rhombohedral SnPbSeTe [R3m] | DFT (PBEsol) | volume: 29.7 Å³/atom
Na3SI [Pm-3m] | PBE+D3(BJ) | energy of formation: -1.28 eV/atom
tetragonal HgMn₄Dy₇Ge₁₂ [P4/m] | DFT (PBE) | energy of formation: -0.56 eV/atom
SnHfSeS₃, sheet, +1.6% in-plane uniaxial strain perpendicular to the shortest lattice vector, other dimensions fixed | revPBE (remark: doubtful) | hole mass (harmonic mean over directions): 0.339 m_e
tetragonal LiNaBr₂ [P4/mmm] | GW (G0W0@PBE) | computed band gap: 6.94 eV
monoclinic AlGaIn₂N₄ [Cm] | GFN1-xTB (tight binding) | volume: 14.9 Å³/atom
tetragonal WHfS₄ [P4̄m2] | hybrid DFT (HSE06) | computed band gap: 0.00 eV
rhombohedral Re₂NiBa₄O₁₂ [R3m] | PBE+U | lattice constant a: 5.815 Å | lattice constant c: 28.48 Å
hexagonal AlAs (aluminium arsenide) [P6₃mc], constrained to the AlP lattice | r2SCAN+D3(BJ) | computed band gap: 2.06 eV; vs measured: unstrained AlAs (F-43m): band gap = 2.16 eV (approximate)
FeNiP2Br2 [Pm], at 6 GPa | DFT (PBEsol) | volume: 15.6 Å³/atom
monoclinic IrRuK₄O₆ [C2] | SevenNet-l3i5 (machine-learned potential) | lowest optical phonon at the zone centre (negative if imaginary): 52.14 cm⁻¹
rhombohedral GaInN₂ [R3m], +0.5% uniaxial strain parallel to [0001] | HSE06@PBE | computed smallest direct gap: 1.158 eV; vs measured: In0.5Ga0.5N (alloy, wurtzite, P63mc): band gap = 1.75 eV (film, 295 K, optical absorption)
orthorhombic CoFeB₂ [Pmn2₁], (010) in-plane biaxial strain of -1% | DFT (PBE) | volume: 7.8 Å³/atom
monoclinic PtHfS₄ [P2/m] | HSE06@PBE | computed smallest direct gap: 1.880 eV
Ga4Al3Sb7 [R3m] | DFT (PBEsol) | hole mass (harmonic mean over directions): 0.067 m_e
trigonal Al₂Ti₈C₃N₃ [P3̄m1] | DFT (PBEsol) | volume: 11.5 Å³/atom
monoclinic Ti₂V₂Si₃Ni [Pm] | PET-OMat-S (machine-learned potential) | lowest optical phonon at the zone centre (negative if imaginary): 121.6 cm⁻¹
orthorhombic NbVO₄ [Cmmm] | DFT (PBEsol) | volume: 10.8 Å³/atom
tetragonal Fe (elemental iron) [I4/mmm] | DFT (PBE) | lattice constant a: 2.423 Å | density: 8.472 g/cm³ | mean distance to the nearest neighbour: 2.423 Å; vs measured: Fe (Im-3m): density = 7870 kg/m³ (at STP)
rhombohedral SnPbY₂O₆ [R32] | optB88-vdW | mean electron mass: 8.49 m_e
InGa2PAs2 [P3m1], +3% uniaxial strain along [11-20] | GFN1-xTB (tight binding) (remark: without LO-TO splitting) | top optical phonon: 331 cm-1
rhombohedral AlSc₂N₃ [R3] | DFT (r2SCAN) | elastic constant C13: 130.5 GPa | elastic constant C33: 139.8 GPa | elastic constant C44: 132.7 GPa | Poisson's ratio (Hill average): 0.315 | longitudinal speed of sound in a polycrystal: 8.258 km/s | transverse speed of sound in a polycrystal: 4.291 km/s
triclinic VNbZnCdO₇ [P1], (001) in-plane biaxial strain of -3% | DFT (PBEsol) (remark: doubtful) | hole mass (harmonic mean over directions): 2.415 m_e
hexagonal GaNaSe₂ [P6̄m2] | PBE+D3(BJ) | density of states within about 0.2 eV of the Fermi level: 0.539 states/eV per atom
wurtzite indium monoarsenide [P6₃mc], (0001) plane strained biaxially by -3%, remaining dimensions unchanged | hybrid DFT (HSE06) | computed smallest direct gap: 0.723 eV; vs measured: InAs (wurtzite, P63mc): band gap = 0.48 eV (nanostructure, 10 K, polarized photocurrent spectroscopy)
cubic Rb₂SiF₆ (rubidium fluosilicate) [Fm3̄m], constrained to the K₂SiF₆ lattice | MS2 (remark: doubtful) | hole mass (harmonic mean over directions): 6.648 m_e
stannite copper manganese tin sulfide, (100) plane strained biaxially by +1.5%, remaining dimensions unchanged | WC | largest spin moment on one atom: 4.295 μB; vs measured: unstrained Cu2MnSnS4 (I-42m): ordered moment = 4.28 μB (single crystal, for Mn, 2 K, single-crystal neutron diffraction)
orthorhombic WNbCN [Pmm2], (010) in-plane biaxial strain of -3% | DFT (r2SCAN) | density of states within about 0.2 eV of the Fermi level: 0.102 states/eV per atom | energy relative to the unstrained cell: 52.10 meV/atom | mean in-plane stress, positive in tension: -26.73 GPa
rhombohedral Ru₄GeSi₃ [R3] | DFT (PBE) (remark: doubtful: the gap is so narrow that the bands may be inverted) | mean electron mass: 1.02 m_e
monoclinic Ga₅In₂P₂Sb₅ [Cm] | PET-OMAD-S (machine-learned potential) | bulk modulus: 51 GPa
SnSSe, sheet | TPSS | electron affinity: 5.06 eV
NiSi2 [Fm-3m] | DFT (PBEsol) | lattice constant a: 5.389 Å | density: 4.874 g/cm³ | mean distance to the nearest neighbour: 2.334 Å | shortest distance from Ni to its first shell of neighbours: 2.334 Å | longest distance from Ni to its first shell of neighbours: 2.334 Å; vs measured: a = 5.406 Å (cubic), density = 4.84 g/cm³ (C1 (CaF2 type))